## Pd2PtCo3O6, film, in (100) orientation,, about 13 Å thick (on the ordered crystal's own axes), with Se for the outermost O
PBE+U results
workfunction: 4.94 eV

## SrIn2As2 (space group P6_3/mmc), (11-20) slab, 6.5 Å film
DFT (PBE) results
workfunction: 3.97 eV

## TiNiGe (space group Pnma), (001) surface, 7.1 Å film
BLYP results
workfunction: 3.66 eV

## 1T-chromium ditelluride (space group P-3m1), freestanding sheet, 1 layer
DFT-LDA results
workfunction: 5.35 eV

## Hf2RuNi (space group P4/mmm), (110) surface, 6.8 Å film
DFT (PBE) results
workfunction: 4.14 eV

## HfTa2C3 (space group I4/mmm), (110) surface, 6.7 Å film
DFT (PBE) results
workfunction: 3.31 eV

## TiNbGe2 (space group Cmmm), (010) slab, 4.7 Å film
DFT (PBE) results
workfunction: 3.47 eV

## LaCu2 (space group P6/mmm), (11-20) slab, 4.3 Å film
DFT (PBE) results
workfunction: 3.23 eV

## TiW (space group Cmmm), (100) slab, 11.0 Å film
DFT (r2SCAN) results
workfunction: 3.85 eV

## Ti2Ag (space group I4/mmm), (001) surface, 17.9 Å film
r²SCAN+rVV10 results
workfunction: 4.08 eV

## LaCI, freestanding sheet
DFT (PBEsol) results
workfunction: 4.70 eV

## graphite (carbon) (space group P6_3/mmc), freestanding sheet, 1 layer
MS2 results
remark: doubtful
workfunction: 4.05 eV
expt.: C (graphene monolayer, P63/mmc): work function 4.47 eV (monolayer, UPS)